How well do first-principles methods describe Ag(C6H6N4)(PF6) (P-1)?

Volume. Calculations give 10.53 Å³/atom with r²SCAN+rVV10. Experiment gives 11.32 Å³/atom (298 K, diffraction).